Calculated properties

- ScCu$_2$GdO$_4$ (space group No. 164): r2SCAN shifted to the HSE06 gap refractive index at long wavelengths 2.15, electronic permittivity 4.63, refractive index at 589 nm 2.25, birefringence at long wavelengths 0.141, birefringence at 589 nm 0.181, Abbe number 15
- Ni$_2$K$_3$Cl$_7$ (space group No. 139): r2SCAN+U shifted to the HSE06 gap refractive index at long wavelengths 1.76, electronic permittivity 3.08, refractive index at 589 nm 1.80, birefringence at long wavelengths 0.013, birefringence at 589 nm 0.018, Abbe number 25
- Rb3GdV2O8 (space group P-3m1): r2SCAN shifted to the HSE06 gap refractive index at long wavelengths 1.83, electronic permittivity 3.35, refractive index at 589 nm 1.87, birefringence at long wavelengths 0.049, birefringence at 589 nm 0.052, Abbe number 30
- EuKPSe$_4$ (space group No. 62): r2SCAN+rVV10 shifted to the HSE06 gap refractive index at long wavelengths 2.35, electronic permittivity 5.51, refractive index at 589 nm 2.21, birefringence at long wavelengths 0.176, birefringence at 589 nm 0.168, onset of direct absorption at 1 per μm 1.64 eV
- RaNH (space group No. 107): r2SCAN shifted to the HSE06 gap refractive index at long wavelengths 2.11, electronic permittivity 4.46, refractive index at 589 nm 2.24, birefringence at long wavelengths 0.078, birefringence at 589 nm 0.170, onset of direct absorption at 1 per μm 2.44 eV
- Ni(NH$_2$SO$_3$)$_2$·4H$_2$O (space group No. 2): r2SCAN+U+rVV10 shifted to the HSE06 gap refractive index at long wavelengths 1.57, electronic permittivity 2.47, refractive index at 589 nm 1.58, birefringence at long wavelengths 0.045, birefringence at 589 nm 0.045, Abbe number 74
- Sr4PbCl10 (space group I4/m): r2SCAN+rVV10 shifted to the HSE06 gap refractive index at long wavelengths 1.79, electronic permittivity 3.20, refractive index at 589 nm 1.82, birefringence at long wavelengths 0.001, birefringence at 589 nm 0.001, Abbe number 35
- C$_{13}$H$_{10}$N$_2$O$_4$ (space group No. 4): r2SCAN+rVV10 shifted to the HSE06 gap refractive index at long wavelengths 1.80, electronic permittivity 3.25, refractive index at 589 nm 1.86, birefringence at long wavelengths 0.111, birefringence at 589 nm 0.129, Abbe number 19
- Bi$_2$Te$_3$ (space group No. 164): r2SCAN+rVV10 shifted to the HSE06 gap refractive index at long wavelengths 4.64, electronic permittivity 21.5, refractive index at 589 nm 7.23, birefringence at long wavelengths 0.203, birefringence at 589 nm 0.475, onset of direct absorption at 1 per μm 1.22 eV; vs experimental value: Bi2Te3 (R-3m): refractive index 9.2 (single crystal, at 11000 nm, 118 K, infrared); Bi2Te3 (phase not stated): electronic permittivity 85 (in the basal plane, 15 K, infrared reflectance)
- PtCs$_2$Cl$_3$F (space group No. 38): r2SCAN+rVV10 shifted to the HSE06 gap refractive index at long wavelengths 1.70, electronic permittivity 2.89, refractive index at 589 nm 1.73, birefringence at long wavelengths 0.130, birefringence at 589 nm 0.141, Abbe number 38
- Pt$_4$Ti$_3$As$_4$ (space group No. 121): r2SCAN shifted to the HSE06 gap refractive index at long wavelengths 3.98, electronic permittivity 15.8, refractive index at 589 nm 5.30, birefringence at long wavelengths 0.082, birefringence at 589 nm 0.149, onset of direct absorption at 1 per μm 1.82 eV
- InScTeO$_6$ (space group No. 149): r2SCAN shifted to the HSE06 gap refractive index at long wavelengths 1.95, electronic permittivity 3.80, refractive index at 589 nm 1.99, birefringence at long wavelengths 0.055, birefringence at 589 nm 0.054, Abbe number 37
- AgNbS3 (space group P-1): r2SCAN+rVV10 shifted to the HSE06 gap refractive index at long wavelengths 3.88, electronic permittivity 15.1, refractive index at 589 nm 3.39, birefringence at long wavelengths 1.014, birefringence at 589 nm 0.532, onset of direct absorption at 1 per μm 0.73 eV
- IrInSe$_3$ (space group No. 148): r2SCAN+rVV10 shifted to the HSE06 gap refractive index at long wavelengths 3.61, electronic permittivity 13.1, refractive index at 589 nm 3.18, birefringence at long wavelengths 0.211, birefringence at 589 nm 1.463, onset of direct absorption at 1 per μm 1.14 eV
- NpLi$_5$N$_4$ (space group No. 71): r2SCAN shifted to the HSE06 gap refractive index at long wavelengths 2.60, electronic permittivity 6.78, refractive index at 589 nm 3.12, birefringence at long wavelengths 0.549, birefringence at 589 nm 1.050, onset of direct absorption at 1 per μm 2.15 eV
- C$_{14}$H$_{14}$Sn (space group No. 2): r2SCAN+rVV10 shifted to the HSE06 gap refractive index at long wavelengths 1.91, electronic permittivity 3.64, refractive index at 589 nm 1.99, birefringence at long wavelengths 0.417, birefringence at 589 nm 0.495, Abbe number 14